Computed values

TiReS3Se, freestanding sheet by r²SCAN -> density of states within about 0.2 eV of the Fermi level 0.253 states/eV per atom
CCr (space group I4/mmm, no. 139), at the lattice parameters of CrN by GGA-PBE -> theoretical band gap 0.00 eV
Cu$_{2}$NiPt (space group C2/m, no. 12), at p = 1.5 GPa by WC -> density of states at the Fermi level 0.587 states/eV per atom, mean Fermi velocity 4.595 10⁵ m/s
C$_{2}$SiTi (space group Cm, no. 8), under biaxial strain of +0.8% in the (001) plane by r²SCAN (remark: doubtful) -> electron effective mass 5.38 m_e
Pt2AgCuAl12 (space group P3m1), at 20 GPa by MACE-MPA-0 (machine-learned potential) -> volume 14.3 Å³/atom
barium calcium titanium oxide BaCaTi2O6 (space group Fm-3m), biaxially strained by -0.75% in the (111) plane by GGA-PBEsol -> energy relative to the unstrained cell 1.675 meV/atom, mean in-plane stress, positive in tension -2.876 GPa
Li$_{2}$O$_{3}$ (space group Pn$\bar{3}$m, no. 224) by r²SCAN -> density 2.377 g/cm³, mean distance to the nearest neighbour 1.915 Å, lattice constant a 4.421 Å, mean distance from the Li site to its 6 nearest neighbours 1.915 Å
Cu2Cd3Sn3O8 (space group P4mm) by r2SCAN+D3(BJ) -> theoretical band gap 0.00 eV
Bi$_{2}$O$_{2}$Se (space group I4/mmm, no. 139), uniaxial [001] strain of -2.4% by PBE+D3(BJ) -> energy relative to the unstrained cell 3.900 meV/atom, uniaxial stress, positive in tension -2.680 GPa
D03 Cu$_{3}$Sn by GGA-PBEsol -> volume 13.9 Å³/atom [lab value: Cu3Sn (Cmcm): volume = 14.29 Å³/atom (293 K, diffraction)]
GaP$_{2}$Sb (space group P$\bar{4}$m2, no. 115) by WC+SOC -> density of states within about 0.2 eV of the Fermi level 0.463 states/eV per atom, mean Fermi velocity 5.264 10⁵ m/s
Cs2LiIrC6N6 (space group Fm-3m, #225), +3.6% biaxial strain in (001), no Poisson relaxation by GGA-PBEsol -> energy relative to the unstrained cell 7.165 meV/atom, mean in-plane stress, positive in tension 1.595 GPa
Pb$_{4}$SeTe$_{5}$Zn$_{2}$ (space group Pm, no. 6), uniaxial [100] strain of +0.5% by GGA-PBE -> energy relative to the unstrained cell 0.001 meV/atom, uniaxial stress, positive in tension 0.029 GPa
GaO$_{6}$TlY$_{2}$ (space group R3, no. 146) by GGA-PBEsol -> electron effective mass 0.34 m_e
HfGeSi2O8 (space group Imm2) by mBJ -> theoretical smallest direct gap 4.489 eV
MoN$_{2}$W (space group P$\bar{3}$m1, no. 164), ε$_{biax}$ = +3.6% in the (0001) plane, all other strains zero by r²SCAN -> density of states within about 0.2 eV of the Fermi level 0.450 states/eV per atom, mean Fermi velocity 7.086 10⁵ m/s